DFT results

Crystal & Space group & System & Functional & Result & observed \\
\hline
GePt2SiTi2 & P-4m2, no. 115 & - & r2SCAN0 & calculated bandgap 2.6 eV & - \\
BGaP2 & P3m1, no. 156 & +3% biaxial strain parallel to (0001), zero out-of-plane strain & GW (G0W0@PBE) & calculated direct band gap 1.498 eV & - \\
Al2IrLi & Fm-3m, no. 225 & - & LDA & volume per atom 13 Å³ per atom & volume = 13.54 Å³/atom (diffraction) \\
barium antimonate & P-31m, no. 162 & lattice parameters set to SrSb2O6 values & PBEsol & CBM effective mass 0.42 mₑ & - \\
B3 zinc(II) oxide & - & ε_biax = -1.2% in the (001) plane & PBE & lowest Γ-point phonon frequency excluding acoustic modes (imaginary reported as negative) 364.4 cm⁻¹ & - \\
CuZnN & F-43m & - & PBEsol & density of states N(E) averaged over approximately E_F ± 0.2 eV 0.155 states/eV per atom; mean Fermi velocity ⟨v_F⟩ 2.402 10⁵ m/s & - \\
AlB2-type MgB2 & P6/mmm & +0.8% uniaxial strain along [0001] & PBE & volume per atom 10 Å³ per atom & unstrained MgB2 (P6/mmm): volume = 9.68 Å³/atom (diffraction) \\
aluminum & - & +1.6% biaxial strain parallel to (111), zero out-of-plane strain & PBE & product of resistivity and electron mean free path in the ab plane 4.939 10⁻¹⁶ Ω m²; c-axis resistivity–mean free path product 5.040 10⁻¹⁶ Ω m² & - \\
rutile stannic oxide & P42/mnm, no. 136 & ε_biax = +1.5% in the (001) plane & PBE & volume per atom 13 Å³ per atom & unstrained SnO2 (P42/mnm): volume = 11.91 Å³/atom (diffraction) \\
RuO2 & P42/mnm & on the lattice of RhO2 & r²SCAN & density of states N(E) averaged over approximately E_F ± 0.2 eV 0.492 states/eV per atom; isotropically averaged Drude plasma energy 3.524 eV; ħω_p,ab 3.572 eV; bare c-axis plasma frequency ω_p,c 3.427 eV; directionally averaged resistivity–mean free path product 13.21 10⁻¹⁶ Ω m²; product of resistivity and electron mean free path in the ab plane 12.90 10⁻¹⁶ Ω m² & unstrained RuO2 (P42/mnm): plasma energy = 5.22 eV (Drude term of Drude-Lorentz fit, bulk), plasma energy = 3.16 eV (in the basal plane, reflectivity) \\
α-molybdenum diboride & - & lattice parameters set to NbB2 values & r²SCAN & directionally averaged resistivity–mean free path product 5.345 10⁻¹⁶ Ω m²; product of resistivity and electron mean free path in the ab plane 5.865 10⁻¹⁶ Ω m²; c-axis resistivity–mean free path product 4.540 10⁻¹⁶ Ω m²; Poisson's ratio (Hill) 0.273; isotropic aggregate V_P 7.760 km/s; aggregate shear-wave velocity V_S 4.335 km/s & - \\
θ-tantalum mononitride & P-6m2, no. 187 & pressurized to 6 GPa & r²SCAN & density of states N(E) averaged over approximately E_F ± 0.2 eV 0.026 states/eV per atom & - \\
ordered Mg0.5Zn0.5Te & R3m, no. 160 & - & LAK & calculated bandgap 1.9 eV & - \\
Ti2TaC3 & P-3m1 & - & PBEsol & phonon contribution to the basal-plane electrical resistivity at 300 K 16.12 μΩ·cm; phonon contribution to the c-axis resistivity at 300 K 14.23 μΩ·cm; EPC constant λ 0.409; electronic mean free path at T = 300 K 8.396 nm & - \\
MAX-phase CGaNb2 & - & - & SevenNet-l3i5 (machine-learned potential) & formation energy -0.5 eV/atom & - \\
nickeline (nickel arsenide) & - & - & PET-OMAD-S (machine-learned potential) & shear modulus (VRH average) 42.75 GPa; Young's modulus E in the Hill approximation 116.6 GPa; C11 190.1 GPa; C12 126.0 GPa; C13 110.9 GPa; C33 211.5 GPa & - \\